With DFT-r2SCAN, we obtain for Y2Mg3SiGe (P-1) a mean distance from Ge to its nearest neighbour of 2.477 Å.
With DFT-r2SCAN, we obtain for a neutral native fluorine interstitial (F_i) in lutetium(III) fluoride (Pm-3m) (cell size N_atoms = 32) a net spin moment of the cell of 1 μB and a largest spin moment on one atom of 0.482 μB.
Calculations on AgAuS8V4 (Cm) with DFT-PBEsol yield a formation energy of -0.8 eV/atom.
Calculations on a (010) slab of In2MnS6Zr2 (C2/m) (film thickness 16.3 Å) with HISS (remark: not the ground state; doubtful: it includes the strain energy of another functional's geometry) yield a surface energy of 0.8 J/m2.
With DFT-HSE06, we obtain for a (101) slab of CoNi2V3 (P4/mmm) (film thickness 9.8 Å) a computed band gap of 0.0 eV.
With PET-OMAD-S+D3(BJ) (machine-learned potential), we obtain for AlGeP (P3m1) a volume of 21 Å³/atom.
Calculations on GaPdSr (P-62m) with DFT-r2SCAN yield a volume of 22 Å³/atom.
With DFT-r2SCAN, we obtain for Ag2CaSr2 (P4/mbm) a lattice constant a of 8.420 Å and a lattice constant c of 4.628 Å.
With rMS-RPBEl, we obtain for the (101) surface of Mg2Pt (I4/mcm) (6.3 Å film) (remark: doubtful: it includes the strain energy of another functional's geometry) a surface energy of 1.2 J/m2.
Calculations on a two-dimensional structure of Cl2F2La2Se (R-3m) (1-layer-thick film) with HISS yield a computed smallest direct gap of 4.161 eV and a hole mass (harmonic mean over directions) of 0.583 m_e.
Calculations on a (110)-oriented slab of AsCoV (~8 Å thick, indexed on the ordered crystal's axes, outermost Co replaced by Fe) with DFT-PBEsol yield a computed band gap of 0.0 eV.
Calculations on a neutral tin antisite on the titanium site (Sn_Ti) (next to 2 Sn and 10 Ti) in SnTi8 (I4/mmm) (27-site supercell, μ_Sn at the Sn-rich limit) with PET-OMAD-S (machine-learned potential) yield a formation energy of -0.6 eV.
Calculations on a two-dimensional structure of Fe2Ga2S5 (P63/mmc) (1-layer-thick film) with HISS (remark: not the ground state) yield a magnetic moment of 0.9 μB/atom.
Calculations on a (110) slab of AuMoZr2 (P4/mmm) (film thickness 9.6 Å) with DFT-r2SCAN yield a surface energy of 1.8 J/m2.
Calculations on cobalt substituting for vanadium (Co_V) (site 1 of 2) in divanadium trioxide (Ia-3) (1 in every 16 substituted) with DFT-PBEsol yield a substitution energy of 2.7 eV.
With OFR2, we obtain for Pt2Ru (I4/mmm) a volume of 15 Å³/atom.
With TASK, we obtain for Ga5Mg (C2/m) a density of states within about 0.2 eV of the Fermi level of 0.304 states/eV per atom.
Calculations on Ca2Ta3NbRu6 (I4mm) with DFT-r2SCAN yield a bulk modulus of 145 GPa.
Calculations on a neutral platinum antisite on the zinc site (Pt_Zn) in Pt7Sr3Zn2 (C2/m) (cell size N_atoms = 48) with DFT-r2SCAN yield a mean outward shift of the defect site's first shell of neighbours of 0.085 Å and a largest shift of a host atom of 0.111 Å.
Calculations on a (11-20) slab of BaGa4Pd2Rh (R-3m) (film thickness 4.2 Å) with DFT-r2SCAN yield a surface energy of 1.0 J/m2.
Calculations on cadmium substituting for gallium (Cd_Ga) in FeGa2Ru3 (P4/mmm) (1 in every 8 substituted) with DFT-r2SCAN yield a lattice constant a of 2.999 Å, a lattice constant c of 9.008 Å, a mean distance from the doped site to its 8 nearest neighbours of 2.696 Å and a change in volume per atom of 1.770 %.
With DFT-PBEsol, we obtain for Hg substituting for In in delafossite AgInO2 (R-3m) (1 in 7) a largest spin moment on one atom of 0.057 μB.
In experiments on Br2Cl4Rb2Zr (alloy, Fm-3m), the optical gap is 3.78 eV (optical band gap). Calculations on Br2Cl4Rb2Zr (C2/m) with DFT-HSE06 yield a computed smallest direct gap of 4.550 eV.
With vdW-DF3-opt1, we obtain for a (0001) slab of BaMo3Se3 (P63/m) (film thickness 11.2 Å) (remark: doubtful: it includes the strain energy of another functional's geometry) a surface energy of 1.0 J/m2.